Simulation summary

Hg3O2I [P-1] by r2SCAN+D4 -> V/N 22.9 Å³/atom
CaEuZr2O6 [Pmn2_1] by r2SCAN -> V/N 13.3 Å³/atom
YbMgSc4O8 [F-43m] by PBE -> V/N 12.9 Å³/atom
CsTlTe2 [I4/mcm] by PBE -> V/N 42.8 Å³/atom
RbBiS2 [R-3m] by LDA -> V/N 27.0 Å³/atom
Pb2MnO2(AsO4) [P2_1/m] by r2SCAN+rVV10 -> V/N 14.6 Å³/atom
Li3La3Bi4 [I-43d] by r2SCAN+rVV10 -> V/N 26.5 Å³/atom
spiroffite (Mn2Te3O8) by r2SCAN+U -> V/N 15.9 Å³/atom [experiment: volume = 15.67 Å³/atom (diffraction)]
V2MoTc2Cl15 [C2] by r2SCAN+rVV10 -> V/N 22.2 Å³/atom
NaMn2F6 [P-1] by PBE -> V/N 14.7 Å³/atom
Lu2Ru3Cd [P6_3/mmc] by r2SCAN -> V/N 18.3 Å³/atom
Sc3CoAl3Si2 [P-62m] by PBE -> V/N 16.6 Å³/atom